GGA-PBE predicts that SnGe (space group R-3m) has a D(E<sub>F</sub>) of 0.177 states/eV per atom, a Voigt–Reuss–Hill shear modulus of 21.27 GPa, a VRH Young's modulus of 54.67 GPa, an elastic constant C<sub>11</sub> of 68.05 GPa, an elastic constant C<sub>12</sub> of 29.13 GPa and an elastic constant C<sub>13</sub> of 25.99 GPa.

r²SCAN gives AuSbS2 (space group C2/m) (at 1.5 GPa) a D(E<sub>F</sub>) of 0.209 states/eV per atom and an avg. Fermi velocity v<sub>F</sub> of 8.213 10⁵ m/s.

GGA-PBE predicts that W2NbC3 (space group P-3m1) has a D(E<sub>F</sub>) of 0.423 states/eV per atom.

GGA-PBEsol gives TiTa (space group Pm-3m) a D(E<sub>F</sub>) of 2.092 states/eV per atom, an avg. Fermi velocity v<sub>F</sub> of 3.670 10⁵ m/s and an energy difference ΔE with respect to the P3m1 phase of -50.70 meV/atom.

AM05 predicts that Pd3Cd3Sb2 (space group Pm) has a D(E<sub>F</sub>) of 0.396 states/eV per atom.

GGA-PBE gives PtPdCo<sub>2</sub>Si<sub>4</sub> (space group Pm) (-1% strain applied along the [010] axis) a D(E<sub>F</sub>) of 0.266 states/eV per atom, an E<sub>strain</sub> of 0.522 meV/atom and a uniaxial stress σ (positive in tension) of -1.106 GPa.

GGA-PBEsol predicts that CoPdAgIn (space group F-43m) (at 4 GPa) has a D(E<sub>F</sub>) of 1.662 states/eV per atom, an avg. Fermi velocity v<sub>F</sub> of 1.737 10⁵ m/s, a spin polarization P close to the Fermi level of -78.77 % and a maximum spin magnetic moment on a single atom of 1.559 Bohr magnetons.

DFT-LDA gives Ni<sub>2</sub>Ag<sub>3</sub>Cu<sub>2</sub>Ga (space group Pmmm) a D(E<sub>F</sub>) of 0.312 states/eV per atom.

r²SCAN predicts that ordered Ba<sub>0.5</sub>Sr<sub>0.5</sub>NbO<sub>3</sub> (space group P4/mmm) ((001) biaxial strain, ε = -2.25%) has a D(E<sub>F</sub>) of 0.255 states/eV per atom.

r²SCAN gives PbSc<sub>2</sub>NbO<sub>6</sub> (space group R32) a D(E<sub>F</sub>) of 0.580 states/eV per atom.

GGA-PBE predicts that ZrN (space group Fm-3m) (at 9 GPa) has a D(E<sub>F</sub>) of 0.324 states/eV per atom and an avg. Fermi velocity v<sub>F</sub> of 10.43 10⁵ m/s.

DFT-LDA predicts that RuSi<sub>2</sub> (space group Fm-3m) (using the CoSi<sub>2</sub> cell parameters) has a D(E<sub>F</sub>) of 0.659 states/eV per atom, an elastic constant C<sub>11</sub> of 358.5 GPa, an elastic constant C<sub>12</sub> of 399.0 GPa and an elastic constant C<sub>44</sub> of -41.60 GPa.

GGA-PBE predicts that SnSiGeC (space group R3m) has a D(E<sub>F</sub>) of 0.037 states/eV per atom.

r²SCAN gives Ti<sub>4</sub>In<sub>2</sub>CO (space group P-3m1) a D(E<sub>F</sub>) of 0.539 states/eV per atom.

r²SCAN predicts that CuGaTi<sub>2</sub>O<sub>6</sub> (space group P4/mmm) has a D(E<sub>F</sub>) of 0.507 states/eV per atom, a spin polarization P close to the Fermi level of -66.40 % and a maximum spin magnetic moment on a single atom of 0.155 Bohr magnetons.

r²SCAN gives manganese monotelluride (MnTe) (space group Fm-3m) ((111) biaxial strain, ε = +1.5%) (remark: not the ground state) a D(E<sub>F</sub>) of 0.360 states/eV per atom, an avg. Fermi velocity v<sub>F</sub> of 6.258 10⁵ m/s, a spin polarization P close to the Fermi level of 17.31 % and a maximum spin magnetic moment on a single atom of 4.408 Bohr magnetons. Experiment gives unstrained MnTe (P63/mmc) an ordered moment of 4.62 μB (single crystal, for Mn, 2 K, single-crystal neutron diffraction).

r²SCAN predicts that NiPtCu6 (space group Fm-3m) has a D(E<sub>F</sub>) of 0.459 states/eV per atom, a Voigt–Reuss–Hill shear modulus of 57.99 GPa, a VRH Young's modulus of 157.4 GPa, an elastic constant C<sub>11</sub> of 222.5 GPa, an elastic constant C<sub>12</sub> of 164.2 GPa and an elastic constant C<sub>44</sub> of 91.61 GPa.

RPBE gives RbYCr<sub>2</sub>O<sub>6</sub> (space group P4/mmm) (-1.2% strain applied along the [100] axis) a D(E<sub>F</sub>) of 0.350 states/eV per atom, a spin polarization P close to the Fermi level of 100 % and a maximum spin magnetic moment on a single atom of 1.905 Bohr magnetons.

r²SCAN predicts that zinc germanium dinitride (ZnGeN<sub>2</sub>) (space group P-6m2) (remark: doubtful) has a D(E<sub>F</sub>) of 0.381 states/eV per atom.

r²SCAN+rVV10 gives L12 FeNi3 (space group Pm-3m) a D(E<sub>F</sub>) of 0.648 states/eV per atom, an avg. Fermi velocity v<sub>F</sub> of 3.662 10⁵ m/s, a spin polarization P close to the Fermi level of -60.78 % and a maximum spin magnetic moment on a single atom of 3.159 Bohr magnetons. When FeNi3 (Pm-3m) is measured, the ordered moment is 2.97 μB (Cu3Au type, for Fe, ordered, neutron diffraction).

AM05+SOC predicts that TaW (space group Cmmm) has a D(E<sub>F</sub>) of 0.773 states/eV per atom and an avg. Fermi velocity v<sub>F</sub> of 6.093 10⁵ m/s.

GGA-PBEsol gives B2 NiMn (space group Pm-3m) a D(E<sub>F</sub>) of 0.795 states/eV per atom, an avg. Fermi velocity v<sub>F</sub> of 3.543 10⁵ m/s, a spin polarization P close to the Fermi level of -69.58 % and a maximum spin magnetic moment on a single atom of 3.416 Bohr magnetons.

GGA-PBEsol gives ordered Hg<sub>3</sub>P<sub>0.5</sub>As<sub>1.5</sub> (space group R-3m) a D(E<sub>F</sub>) of 0.479 states/eV per atom.

DFT-LDA gives ordered Hf<sub>0.25</sub>Zr<sub>0.75</sub>N (space group P4/mmm) ((001) biaxial strain, ε = +2.4%) a D(E<sub>F</sub>) of 0.326 states/eV per atom.